Simulation summary

When InAl3P3As (P3m1) (on the lattice of InGa3P3As) is calculated with SCAN+rVV10, the computed energy gap is 1.69 eV. When TiAl5 (Cm) is calculated with HSE, the computed energy gap is 0.00 eV. When CaAl2As2 (R-3m) is calculated with vdW-DF3-opt2, the computed energy gap is 0.21 eV. We ran MS-B86bl on LiZrPtGa (F-43m) and found that its computed energy gap is 1.47 eV. We ran HSE06+D3(BJ) on alpha-mercury sulfide (-4.5% biaxial strain in the (10-10) plane) and found that its computed energy gap is 1.99 eV. Measurements on unstrained HgS (P3121) find a band gap of 2.1 eV (red form). We ran MS0 on magnesium selenate (I-4) (-0.75% biaxial strain in the (001) plane) and found that its computed energy gap is 4.73 eV. We ran r²SCAN on SrCa2O3 (P-3m1) (at 4 GPa) and found that its computed energy gap is 3.90 eV. We ran DFT-LDA on Sc3ZrTi2Co6 (Cmmm) and found that its computed energy gap is 0.00 eV. When LaScF6 (Fm-3m) is calculated with GGA-PBEsol, the computed energy gap is 6.93 eV. When scandium vanadate (I41/amd) (on the lattice of DyVO4) is calculated with HSE, the computed energy gap is 4.07 eV. In the lab, unstrained ScVO4 (I41/amd) shows an optical gap of 3.49 eV (77 K, lowest band of the luminescence excitation spectrum). When TiTaVC2 (C2) is calculated with HSE12s, the computed energy gap is 0.00 eV. When Zn4SeSPo2 (I-4) (+1% uniaxial strain along [110]) is calculated with GGA-PBEsol, the computed energy gap is 0.36 eV. We ran HSEsol+SOC on W5Mo (P-3m1) (on the lattice of Ta5Mo) and found that its computed energy gap is 0.00 eV. When Ba3S2Se (P-3m1) (on the lattice of Pb3S2Se) is calculated with HSE, the computed energy gap is 2.50 eV. When Ba2SrMgS4 (P2/m) is calculated with GW (G₀W₀@r2SCAN), the computed energy gap is 3.55 eV. When V2CdCl6 (C2/m) is calculated with HSE06+D3(BJ) (remark: not the ground state), the computed energy gap is 3.37 eV. We ran r²SCAN on Hf3SnO8 (P-43m) and found that its computed energy gap is 4.71 eV. We ran HSE on Ti3MoWAl (I4/mmm) and found that its computed energy gap is 0.00 eV. When V2Ni (C2/m) is calculated with HSE, the computed energy gap is 0.00 eV. When CaTlO6Cl (P312) is calculated with r²SCAN, the computed energy gap is 1.35 eV. We ran r²SCAN on ZrHfRu2 (Fm-3m) (on the lattice of ZrNbRu2) and found that its computed energy gap is 0.00 eV. When chalcopyrite magnesium silicon phosphide is calculated with DD-RSH-CAM, the computed energy gap is 2.14 eV. In the lab, MgSiP2 (I-42d) shows a band gap of 2.03 eV (chalcopyrite, 298 K, pseudodirect, E perpendicular to c, photoconductivity). When PbMgS2 (C2/m) is calculated with HISS+SOC, the computed energy gap is 1.28 eV. We ran HSE on huanzalaite (magnesium tungstate) and found that its computed energy gap is 4.78 eV. Experimentally, it has an optical gap of 4.17 eV (at an unstated temperature, by ultraviolet–visible spectroscopy, on a sample made by solid-state reaction). When BaSr3O4 (Pm-3m) (at 8 GPa) is calculated with MS-B86bl, the computed energy gap is 2.66 eV. When NiAg7 (Fm-3m) is calculated with HSE, the computed energy gap is 0.00 eV. We ran RS-DDH+SOC on Ba3Lu2O6 (I4/mmm) and found that its computed energy gap is 4.63 eV. We ran AK13 on In4Ga3AlAs8 (P-4m2) and found that its computed energy gap is 0.98 eV. We ran DD-r2SCANH on Ge3Se4O2 (P1) (+2.4% biaxial strain in the (010) plane) and found that its computed energy gap is 2.46 eV. We ran vdW-DF-cx on YZr2Al (P4/mmm) and found that its computed energy gap is 0.00 eV. We ran HSE on Zr2CN (Pnnm) and found that its computed energy gap is 0.00 eV. When YNiGa2Al4 (P4/mmm) is calculated with GGA-PBEsol, the computed energy gap is 0.00 eV.